Computed values

Task: estimate the DFT (PBE) result for CrKF4 (space group #36).
Answer: volume 15.4 Å³ per atom

Task: estimate the r2SCAN+D4 result for MoLaN3 (space group #36).
Answer: formation energy -1.16 eV per atom

Q: What does r2SCANh give for CsAgF4 (space group I4/mcm)?
A: The volume is 20.6 Å³ per atom.

Q: What does HSE06 with spin-orbit coupling give for CsRbSn2I6 (space group Fm-3m)?
A: The calculated band gap is 0.06 eV.
When Cs0.5Rb0.5SnI3 (alloy, Pnma) is measured, the band gap is 1.5 eV (film, photoluminescence peak).

Q: What does the learned potential PET-OMATPES, at its own relaxed structure and not DFT's give for Na3NiSbO5 (space group C2/m)?
A: The volume in a learned potential, at its own relaxed structure is 11.38 Å³ per atom, the formation energy in a learned potential, at its own relaxed structures is -1.656 eV per atom and the energy above rivals in a learned potential, at its own relaxed structures is 83 meV per atom.

Q: What does r2SCAN+rVV10 give for InScNa2Br6 (space group #12)?
A: The volume is 32.6 Å³ per atom.

Q: What does DFT (r2SCAN) give for CsSi2BO6 (space group Cc)?
A: The formation energy is -2.78 eV per atom.

Q: What does r2SCAN+rVV10 give for USi3O9 (space group #188)?
A: The volume is 16.2 Å³ per atom.

Q: What does DFT (r2SCAN) give for EuBrCl (space group #62)?
A: The density is 5.51 g/cm³, the energy above competing phases is -18 meV/atom and the cohesive energy is 4.17 eV/atom.

Q: What does DFT (r2SCAN) give for beta-MnO2 (space group #136)?
A: The formation energy is -2.01 eV per atom.
Experiment gives it a formation enthalpy of -520 kJ/mol (β, 298.15 K).

Task: estimate the r2SCAN+U result for Ni2BiBP2O10 (space group #11).
Answer: calculated least direct gap 4.15 eV

Q: What does r2SCAN+U, with Eu²⁺ and U = 5 eV give for EuLa2S2F4 (space group #139)?
A: The band gap with the 4f electrons by r2SCAN+U is 0.45 eV.

Task: estimate the r2SCAN+rVV10 result for scheelite-type TcAgO4.
Answer: formation energy -1.25 eV per atom

Task: estimate the DFT (r2SCAN) result for FeMn5O8 (space group #148).
Answer: magnetic moment 0.50 μB per atom

Q: What does DFT (r2SCAN) give for Co2SbTe (space group #187)?
A: The magnetic moment is 0.67 μB per atom.

Task: estimate the r2SCANh result for HgBaO2 (space group #12).
Answer: formation energy -1.73 eV per atom

Q: What does DFT (PBE) give for VFe2AgO6 (space group #43)?
A: The volume is 16.6 Å³ per atom.

Q: What does DFT (r2SCAN) give for Sn3Pt3Th2Ac (space group #193)?
A: The magnetic moment is 0.00 μB per atom.

Q: What does DFT (r2SCAN) give for Ni4ZrSi2 (space group #136)?
A: The magnetic moment is 0.00 μB per atom.

Q: What does DD-RSH-CAM with spin-orbit coupling give for ilmenite AgSbO3 (space group R-3)?
A: The calculated excess of the least direct gap over the band gap by DD-RSH-CAM is 0.03 eV.

Task: estimate the r2SCANh result for Al4InP5 (space group #5).
Answer: formation energy -0.69 eV per atom

Q: What does DFT (PBEsol) give for Ti2EuNaO6 (space group #8)?
A: The energy to lift an f electron into the empty bands, in the Hubbard-I limit is 8.0 eV.

Q: What does r2SCAN+rVV10 give for Th6O6Te5Cl2 (space group #107)?
A: The magnetic moment is 0.00 μB per atom.

Q: What does G₀W₀@r2SCAN, before the exciton give for K2LiAl3F12 (space group R-3m)?
A: The calculated band gap by G0W0, before the exciton is 11.95 eV.